Calculated properties

| Compound | Space group | Case | experiment | Method | Result |
|---|---|---|---|---|---|
| NiCO3 | R-3c | +2% uniaxial strain along [11-20] | NiCO3 (R-3c): ordered moment = 1.9 μB (for Ni, at 4.5 K, by neutron diffraction, on a powder) | r2SCAN | largest spin moment on one atom 1.685 μB; energy relative to the unstrained cell 2.521 meV/atom; uniaxial stress, positive in tension 4.720 GPa |
| InCrO$_3$ | #161 | - | InCrO3 (Pnma): ordered moment = 2.5 μB (for Cr, 1.5 K, neutron powder diffraction) | HSE06 | largest spin moment on one atom 2.892 μB |